Simulation summary

formula  space group  system  theory  volume [Å³/atom]  expt.
Ta2VRu3Co3Pt3  P-1, triclinic  -  r2SCAN  13.6  -
ordered AgBr0.75I0.25  I-42m, tetragonal  -  r2SCAN  31.7  -
LiZnNO4  I-4, tetragonal  -  AM05  10.6  -
ordered SrAs0.25P2.75  P1, triclinic  -  PBEsol  22.7  -
ramsdellite-type TiO2  -  at 20 GPa  PBEsol  8.6  TiO2 (Pnma) at ambient pressure: volume = 11.43 Å³/atom (diffraction)
RhAs  Pnma, orthorhombic  -  optB88-vdW  16.4  volume = 15.09 Å³/atom (diffraction)
Ti2Ag4Ni2B  I4/mmm  -  HISS  15.4  -
cubic CdTe  -  -  AFQMC  34.3  volume = 34.01 Å³/atom (diffraction)
L12 Pt3Sn  Pm-3m, cubic  +1% biaxial strain in the (111) plane  HISS+SOC  16.1  unstrained Pt3Sn (Pm-3m): volume = 16.00 Å³/atom (diffraction)
CuTlTe2  I-42d, tetragonal  -  LDA  30.4  -
FeCo4Ni  P3m1, trigonal  -  EAM (force field)  11.1  -
Li2BaS2  P-3m1, trigonal  -  r2SCAN+D3(BJ)  22.5  -